WTaS₂Te₂, free-standing 2D crystal by PBEsol → mean nearest-neighbor separation 2.521 Å, out-of-plane distance between the outermost atoms 3.378 Å, lattice parameter a 3.407 Å, length of lattice vector b 5.917 Å, mean bond length between the Ta site and its 6 nearest neighbours 2.605 Å
Co₂Pt₂SiGe (No. 187) by r2SCAN → total magnetic moment per atom 0.52 μ_B/atom
CaMg₄Sc (No. 187), in the CaMg₄Yb lattice by PBEsol → mean nearest-neighbor separation 3.181 Å, mean bond length between the Sc site and its 16 nearest neighbours 3.632 Å
Pb₂InNbO₆ (No. 25) by rev-vdW-DF2 → calculated energy band gap 2.34 eV
HfNbP2 (P63mc) by PBEsol → volume per atom 16.7 Å3/atom
ordered Ga₀.₂In₀.₈As (No. 8) by PET-OMAD-S (machine-learned potential) → Debye characteristic temperature from elastic data 239.4 K
In₅AlSb₆ (No. 8) by MACE-MPA-0 (machine-learned potential) → formation enthalpy -0.12 eV per atom
ordered ZnS₀.₅Se₀.₅ (No. 160), uniaxially strained by +1.6% along [0001], zero transverse strain by Stillinger-Weber (force field) → strain energy per atom 2.529 meV/atom, uniaxial stress (+ tensile, − compressive) 2.349 GPa
In₃NAsSb (No. 156) by PET-MAD-S 1.6 (machine-learned potential) → elastic stiffness constant C44 21.79 GPa
KTaO3 (Pm-3m) by PBE → average ε∞ 5.500, polarization-averaged long-wavelength refractive index 2.345, extraordinary minus ordinary refractive index 0.000 [measured: electronic permittivity = 4.592, refractive index = 2.24 (cubic, single crystal, at 623 nm)]
hcp Ni (No. 194) by SevenNet-0 (machine-learned potential) → volume per atom 10.8 Å3/atom [measured: Ni (Fm-3m): volume = 10.94 Å³/atom (diffraction)]
ilmenite-type MnGeO₃ (No. 148), uniaxially strained by -2.4% along [0001] by LDA → total magnetic moment per atom 0.00 μ_B/atom